Calculated properties

| crystal | space group | case | lab value | method | remark | result |
|---|---|---|---|---|---|---|
| Sr3Cr2O8(100) surface | C2 | t_film = 12.9 Å | - | LDA | doubtful: it includes the strain energy of another functional's geometry | surface energy 0.96 J/m^2 |
| HfTaC2(110) surface | P4/nmm | t_film = 4.5 Å | - | PBEsol | - | density of states within about 0.2 eV of the Fermi energy 0.330 states/eV per atom |
| Ti6VMoC6N2 | Pm | - | - | r2SCAN | - | atomic volume 9.8 A^3/atom |
| Li2RaGeSe4 | I-42m | (100) surface, 10.5 Å film | - | PBEsol | - | surface energy 0.41 J/m^2 |
| Ag2In3Bi | Fmm2 | - | - | PBEsol | - | lowest Γ-point phonon frequency excluding acoustic modes (imaginary reported as negative) 47.16 cm-1 |
| TiAlN2 | P3m1 | - | - | LDA | - | density of states within about 0.4 eV of the Fermi energy 0.482 states/eV per atom |
| MgZnSn | Cmc21 | - | - | r2SCAN+rVV10 | doubtful | density of states within about 0.4 eV of the Fermi energy 0.212 states/eV per atom |
| CaMg6Y | P-6m2 | neutral Y-on-Mg antisite (site 1 of 2), 48-atom cell | - | HSE06 | - | density of states within about 0.4 eV of the Fermi energy 0.573 states/eV per atom |
| Zr8Ga4CN3 | P-3m1 | neutral gallium vacancy defect (site 2 of 2), 48-atom supercell | - | r2SCAN+SOC | - | density of states within about 0.4 eV of the Fermi energy 0.374 states/eV per atom |
| Ca2MgSbBi | Cmc2_1 | neutral antisite calcium on the magnesium sublattice, 30-atom supercell | - | r2SCAN | - | mean radial displacement of the defect's first coordination shell (positive outward) 0.120 Å; maximum host-atom displacement 0.238 Å |
| PbHfO3(010) surface | P2_1/m | t_film = 8.6 Å | bulk PbHfO3 (perovskite, Pbam): band gap = 3.4 eV (optical measurement) | HSEsol | - | calculated smallest direct gap 3.968 eV |
| NiSeS(001) surface | P2_13 | t_film = 8.5 Å | - | r2SCAN+rVV10 | doubtful: it includes the strain energy of another functional's geometry | surface energy 0.53 J/m^2 |
| Ba2MgSn2 | C2/m | - | - | HSE06 | - | calculated E_gap 0.00 eV |
| CuSn2S4 | Fd-3m | - | - | vdW-DF2 | - | density of states within about 0.4 eV of the Fermi energy 0.404 states/eV per atom |
| AlB2-type YB2 | P6/mmm | (10-11) surface, 15.9 Å film | - | PBEsol | - | work function φ 3.23 eV |
| TaMoS2Se2 | - | iodine dopant on a sulfur site (next to 2 Mo and 1 Ta) in a sheet, substitution level 1/12 | - | TASK | - | density of states within about 0.4 eV of the Fermi energy 0.343 states/eV per atom |